Calculated properties

formula & space group & system & functional & remark & calculated bandgap [eV] & experiment \\
\hline
Pt10CdIn & Cmmm & +1.6% biaxial strain in the (001) plane & DFT (PBEsol) & - & 0.00 & - \\
BaZrN2 & I-42d & - & r2SCAN meta-GGA & - & 2.65 & BaZrN2 (P4/nmm): band gap 1.97 eV (polycrystal, optical absorption edge) \\
Ir4Cu3Al & I4/mmm & - & DFT-LDA & - & 0.00 & - \\
Rb2TeCl4I2 & I4/m & on the lattice of Cs2TeCl4I2 & sX-LDA & - & 2.12 & - \\
RbBiV2O6 & I-42m & - & WC & - & 0.00 & - \\
orthorhombic ordered GaTe0.5Se0.5 & Ima2 & +3% biaxial strain in (001), no Poisson relaxation & mBJ & - & 0.56 & GaTe0.5Se0.5 (alloy, monoclinic, C2/m): band gap 1.8 eV (nanostructure, photoluminescence) \\
tetragonal Ca7Sb3O2 & I4/mmm & - & HSE06 hybrid DFT & - & 0.00 & - \\
hexagonal magnesium cadmium zinc selenide (MgCdZnSe3) & P63mc & pressurized to 6 GPa & r2SCAN meta-GGA & - & 1.84 & - \\
tetragonal Ir-Mn compound IrMn & P4/mmm & +0.5% (001) biaxial strain & PBEsol+DMFT & - & 0.00 & - \\
trigonal KPdAu3C6N6 & P312 & - & PBEsol+SOC & doubtful: a missing or small moment may come from starting with too little spin, or none & 0.00 & - \\
Lu3Cu3SeS5 & P31m & - & HISS & - & 2.93 & - \\
tetragonal Sc-Ir-Cu compound Sc4IrCu3 & P4/mmm & - & vdW-DF2 & - & 0.00 & - \\